Benchmark for CrRh2Sn (I4/mmm)

Lattice constant c
- calculated, PBEsol: 7.244 Å
- calculated, r²SCAN: 7.18 Å
- expt.: 7.16 Å
- expt.: 7.291 Å (tetragonally distorted Heusler)

Lattice constant a
- calculated, PBEsol: 4.031 Å
- calculated, r²SCAN: 4.106 Å
- expt.: 4.09 Å
- expt.: 4.093 Å (tetragonally distorted Heusler)